{"compound": "MoSnSe4", "space_group": "Cm", "system": "under 8 GPa pressure", "method": "r²SCAN+rVV10", "longest Sn–neighbour distance in the first coordination sphere [Å]": 2.738, "volumetric change [%]": -12.35}
{"compound": "RhLaLi2", "space_group": "Cmcm", "method": "PET-MAD-S 1.6 (machine-learned potential)", "G_VRH [GPa]": 15.20, "VRH-averaged elastic modulus E [GPa]": 40.50, "Poisson's ratio (Voigt–Reuss–Hill average)": 0.332, "polycrystalline P-wave velocity [km/s]": 3.445, "transverse sound velocity vt of the polycrystalline aggregate [km/s]": 1.727, "θD^el [K]": 209.6}
{"compound": "Pt5FeV2", "space_group": "Cmmm", "method": "MACE-MPA-0 (machine-learned potential)", "average volume per atom [Å³/atom]": 15}
{"compound": "WRe4Ta2", "space_group": "C2/m", "method": "DFT-r2SCAN", "calculated band-gap energy [eV]": 0.0}
{"compound": "GaCrBr2F", "space_group": "P4/mmm", "system": "FM ordering", "method": "TASK", "total magnetic moment per atom [Bohr magnetons per atom]": 0.8}
{"compound": "Ni2PdPtMn2", "space_group": "P4/mmm", "system": "under 6 GPa pressure", "method": "LDA (VWN)", "total magnetic moment per atom [Bohr magnetons per atom]": 1.4}
{"compound": "Ni7Mn", "space_group": "Fm-3m", "system": "under 16 GPa pressure", "method": "HSEsol", "average volume per atom [Å³/atom]": 10}
{"compound": "NbAs", "space_group": "Cmcm", "method": "DFT (LDA)", "remark": "doubtful: it includes the strain energy of another functional's geometry", "formation energy per atom [eV/atom]": -0.7}
{"compound": "ordered Hf0.75Zr0.25S2", "space_group": "R-3m", "system": "[1-100] axis strained uniaxially by +2.4%", "method": "HSE06+D3", "calculated band-gap energy [eV]": 1.8}
{"compound": "MnEr2BaO5", "space_group": "Immm", "method": "DFT-HSE06", "total magnetic moment per atom [Bohr magnetons per atom]": 1.2}
{"compound": "Hg2MgS3", "space_group": "Cc", "system": "[010] axis strained uniaxially by -1.2%", "method": "DFT-HSE06", "calculated band-gap energy [eV]": 1.7}
{"compound": "IrSr2CdO5", "space_group": "Immm", "method": "vdW-DF2", "average volume per atom [Å³/atom]": 16}
{"compound": "Mn2C", "space_group": "Pnnm", "method": "WC", "total magnetic moment per atom [Bohr magnetons per atom]": 0.9}
{"compound": "GeN", "space_group": "Pnnm", "method": "WC", "K0 [GPa]": 69}
{"compound": "Al2ScYN4", "space_group": "I-4m2", "method": "r²SCANh", "calculated lowest direct band-gap energy E_dir [eV]": 2.116, "median photon energy of the optical transitions [eV]": 7.681}
{"compound": "C2HgN2Te2", "space_group": "C2/m", "method": "DFT (LDA)", "calculated band-gap energy [eV]": 1.1}
{"compound": "VTiO4", "space_group": "Pmn21", "system": "lattice parameters set to VWO4 values", "method": "DFT-PBEsol", "DOS within ~0.4 eV of EF [states/eV per atom]": 0.263, "electron spin polarization in an energy window around EF [%]": 85.82, "G_VRH [GPa]": 59.67, "VRH-averaged elastic modulus E [GPa]": 149.4, "maximum atom-resolved spin moment [μB]": 0.838, "Poisson's ratio (Voigt–Reuss–Hill average)": 0.252}
{"compound": "FeScGe", "space_group": "I4/mmm", "system": "antiferromagnetic order between adjacent (100) planes", "method": "DFT-r2SCAN", "DOS within ~0.4 eV of EF [states/eV per atom]": 0.608, "maximum atom-resolved spin moment [μB]": 1.769, "energy relative to the ferromagnetically initialized state [meV per Fe atom]": 223.3, "measured": "FeScGe (P-62m): ordered moment = 0.53 μB (for Fe, at 4 K, by neutron diffraction, on a single crystal)"}
{"compound": "body-centered cubic tungsten", "method": "DFT-PBEsol", "c44 [GPa]": 149.6, "Poisson's ratio (Voigt–Reuss–Hill average)": 0.291, "polycrystalline P-wave velocity [km/s]": 5.230, "transverse sound velocity vt of the polycrystalline aggregate [km/s]": 2.841, "θD^el [K]": 376.8, "measured": "C44 = 152.7 GPa (single crystal, 293 K, ultrasonic), Poisson's ratio = 0.28 (bcc), longitudinal speed of sound = 5410 m/s, transverse speed of sound = 2.86 km/s (298 K), Debye temperature = 383 K (calorimetric, low-temperature limit)"}
{"compound": "SnCoIrMn", "space_group": "F-43m", "method": "optB88-vdW", "DOS within ~0.2 eV of EF [states/eV per atom]": 0.285, "average electron speed at the Fermi level [10⁵ m/s]": 5.835, "electron spin polarization in an energy window around EF [%]": 86.51, "maximum atom-resolved spin moment [μB]": 3.424}
{"compound": "AgRh6Cr", "space_group": "P4/mmm", "method": "DFT-r2SCAN", "average volume per atom [Å³/atom]": 14}
{"compound": "GaAl4N4As", "space_group": "I-4m2", "system": "[001] axis strained uniaxially by +1.5%", "method": "MVS", "real part of the complex refractive index at 193 nm": 3.093, "extinction coefficient k at 193 nm": 1.669}
{"compound": "magnesium orthosilicate (Mg2SiO4)", "space_group": "I4/mmm", "method": "DFT-PBEsol", "mass per unit volume [g cm⁻³]": 3.643, "mean distance to the closest neighbouring atom [Å]": 1.809, "lattice parameter a [Å]": 3.468, "unit-cell parameter c [Å]": 10.66, "average distance from the Mg site to its 9 nearest neighbors [Å]": 2.358, "measured": "Mg2SiO4 (forsterite, Pnma): density = 3.2 g/cm³"}
{"compound": "ordered Fe3Al0.5Ga0.5Si2", "space_group": "P6/mmm", "method": "DFT (LDA)", "total magnetic moment per atom [Bohr magnetons per atom]": 0.7}
{"compound": "Hf6C", "space_group": "P-31m", "method": "DFT-r2SCAN", "formation energy per atom [eV/atom]": -0.3}
{"compound": "Nb2Ta2GeP7", "space_group": "P1", "method": "PET-OMat-S (machine-learned potential)", "formation energy per atom [eV/atom]": -0.6}
{"compound": "PbHgSe2", "space_group": "P-4m2", "method": "PBE0", "average volume per atom [Å³/atom]": 35}
{"compound": "Ni5PtFeMn", "space_group": "Amm2", "method": "BLYP", "DOS within ~0.2 eV of EF [states/eV per atom]": 0.751, "electron spin polarization in an energy window around EF [%]": -32.62, "maximum atom-resolved spin moment [μB]": 3.285}
{"compound": "Ti3TaSi4C8", "space_group": "R3m", "system": "under 8 GPa pressure", "method": "DFT-HSE06", "DOS within ~0.4 eV of EF [states/eV per atom]": 0.125}
{"compound": "Pb2Fe3", "space_group": "R-3m", "method": "MS0", "total magnetic moment per atom [Bohr magnetons per atom]": 1.4}
{"compound": "ZnNiFe2C", "space_group": "P4/mmm", "system": "120° spin-spiral state", "method": "AM05", "total magnetic moment per atom [Bohr magnetons per atom]": 0.0}
{"compound": "Ge4SnSe2Te3", "space_group": "R-3m", "method": "optPBE-vdW", "remark": "doubtful", "hole effective mass (harmonic mean over directions) [m₀]": 0.052}